Calculations on Se1 Te1 V1 (P6̄m2, no. 187) (on the lattice of MoSeTe) with LDA yield a density of states within about 0.2 eV of the Fermi energy of 1.012 states/eV per atom, a spin polarization near the Fermi level of -12.27 % and a maximum site-projected spin moment of 0.549 μB.
With rev-vdW-DF2, we obtain for Mn1 Sb1 Te3 (C2/m, no. 12) a magnetization M of 0.00 μB per atom.
Calculations on SnTe₂ (tin ditelluride) (Fd3̄m, no. 227) with r²SCAN yield a V/N of 33.7 Å³/atom.
Calculations on anduoite (ruthenium diarsenide) (+3% biaxial strain in the (001) plane, other dimensions held) with r²SCAN yield a hole effective mass mh* harmonically averaged over directions of 0.977 m₀, a strain energy per atom of 39.61 meV/atom and an average in-plane stress (tensile positive) of 11.56 GPa.
Calculations on C1 N2 Ti2 V1 (C2/m, no. 12) (Immm order) with PET-MAD-S 1.6 (machine-learned potential) yield a V/N of 9.4 Å³/atom.
Calculations on MgHg3SeTe3 (P4/mmm) with GGA-PBEsol yield an E_f of -0.25 eV per atom.
Calculations on cubic caesium manganese fluoride with HSEsol yield a magnetization M of 0.00 μB per atom.
With PW91, we obtain for As1 K1 Mg1 (P4/nmm, no. 129) (-3% biaxial strain in the (100) plane) a softest optical mode frequency at q = 0 (negative if unstable) of 103.4 cm^-1.
Calculations on Mo2 S10 Sn2 Ti1 (P3̄m1, no. 164) with rVV10 yield a volumetric mass density of 4.264 g/cm3, a ⟨dNN⟩ of 2.514 Å, a lattice parameter a of 3.513 Å, a unit cell dimension c of 29.06 Å and an average distance from the Ti site to its 6 nearest neighbors of 2.462 Å.
Calculations on antiperovskite trisodium oxybromide with PET-OMAD-S (machine-learned potential) yield a V/N of 18.9 Å³/atom.
Calculations on Al1 As1 B1 Sb1 (R3m, no. 160) with PBE+D3(BJ) yield a density of states within about 0.2 eV of the Fermi energy of 0.197 states/eV per atom and an average Fermi velocity of 4.076 10⁵ m/s.
Calculations on P6 Ta5 (P6₃/mcm, no. 193) with rev-vdW-DF2 yield a computed bandgap of 0.00 eV.
Calculations on Ge3 Ni3 Pt1 Si1 (Pm, no. 6) with PET-OMat-S (machine-learned potential) yield a Hill-averaged shear modulus GH of 51.61 GPa and a Hill Young's modulus EH of 137.9 GPa.
Calculations on Ca4 O6 Pd1 (R3̄c, no. 167) (-2.4% biaxial strain in the (0001) plane) with r²SCAN yield a lattice strain perpendicular to the (0001) planes of 1.519 %.
Calculations on Hf2 Li1 (I4/mmm, no. 139) with GGA-PBEsol yield a volumetric mass density of 9.904 g/cm3, a ⟨dNN⟩ of 3.001 Å, a lattice parameter a of 3.131 Å, a unit cell dimension c of 12.45 Å and an average distance from the Li site to its 12 nearest neighbors of 3.089 Å.
With PET-OMAD-S (machine-learned potential), we obtain for PdCu7 (Pmm2) a V/N of 11.8 Å³/atom.
With AM05, we obtain for Fe2 Mn2 Ni3 Pd1 (Pmmm, no. 47) (-1.5% uniaxial strain along [010]) a magnetization M of 1.81 μB per atom.
With MACE-MPA-0 (machine-learned potential), we obtain for B1 In2 O1 Ti4 (P3̄m1, no. 164) a V/N of 15.3 Å³/atom.
Calculations on SbGaPAs (R3m) with GGA-PBE yield an E_f of -0.02 eV per atom.
Calculations on Mo1 Se2 Te2 W1 (P3m1, no. 156) (+0.8% uniaxial strain along [1-100]) with rev-vdW-DF2 yield a strain energy per atom of 0.622 meV/atom and an axial stress under uniaxial loading (tensile positive) of 1.131 GPa.
Calculations on L10 AuCu (P4/mmm, no. 123) (+1% biaxial strain in the (001) plane, other dimensions held) with r²SCAN (remark: without LO-TO splitting) yield a maximum zone-center phonon frequency (no LO-TO splitting) of 181 cm^-1.
With r²SCAN, we obtain for SnSi5C6 (C2) (at 15 GPa) a hole effective mass mh* harmonically averaged over directions of 0.543 m₀.
With GGA-PBEsol, we obtain for N1 Ta1 V1 (P4/nmm, no. 129) a density of states within about 0.2 eV of the Fermi energy of 0.491 states/eV per atom.
Calculations on C1 S1 Sn2 (P6₃/mmc, no. 194) with PET-OMAD-S (machine-learned potential) yield a V/N of 17.7 Å³/atom.
With GGA-PBEsol, we obtain for Ca4 O1 P1 Sb1 (I4mm, no. 107) a volumetric mass density of 3.365 g/cm3, a ⟨dNN⟩ of 2.565 Å, a lattice parameter a of 4.523 Å, a unit cell dimension c of 15.87 Å and an average distance from the P site to its 9 nearest neighbors of 3.100 Å.
With HSE06, we obtain for Ge1 Si1 (P6̄m2, no. 187) (+0.8% biaxial strain in the (10-10) plane) (remark: doubtful: the step to a band edge, which was taken from another method's bands, may not hold here) a computed lowest direct band-gap energy E_dir of 0.713 eV.
With r²SCAN, we obtain for Ge1 Si5 W3 (Fmm2, no. 42) (at 12 GPa) a V/N of 13.1 Å³/atom.
With PET-OMAD-S (machine-learned potential), we obtain for w-boron nitride (P6₃mc, no. 186) (-0.8% uniaxial strain along [11-20]) a V/N of 5.8 Å³/atom. As measured, unstrained BN (F-43m) has a volume of 5.91 Å³/atom (diffraction).
With rev-vdW-DF2, we obtain for W3MoSSe7 (P3m1) (+1% biaxial strain in the (0001) plane) a hole effective mass mh* harmonically averaged over directions of 0.941 m₀, a strain energy per atom of 2.705 meV/atom and an average in-plane stress (tensile positive) of 2.208 GPa.
Calculations on B1 La1 Pd3 (Pm3̄m, no. 221) with GGA-PBEsol yield a density of states within about 0.2 eV of the Fermi energy of 0.882 states/eV per atom.
With GW (G0W0@PBE), we obtain for α-mercury(II) sulfide (-2.25% biaxial strain in the (10-10) plane, other dimensions held) a computed bandgap of 1.72 eV. Measurements on unstrained HgS (P3221) find a band gap of 2.0 eV.
Calculations on Al1 As1 In2 Sb2 (I4̄m2, no. 119) with GGA-PBEsol yield a second-order elastic constant C44 of 32.39 GPa, a Poisson's ratio νH in the Hill approximation of 0.286, a Vickers hardness HV from an empirical formula of 3.755 GPa, a speed of sound (longitudinal, polycrystalline) of 3.999 km s⁻¹, a vt (polycrystal) of 2.188 km s⁻¹ and a Debye temperature from elastic wave velocities of 232.1 K.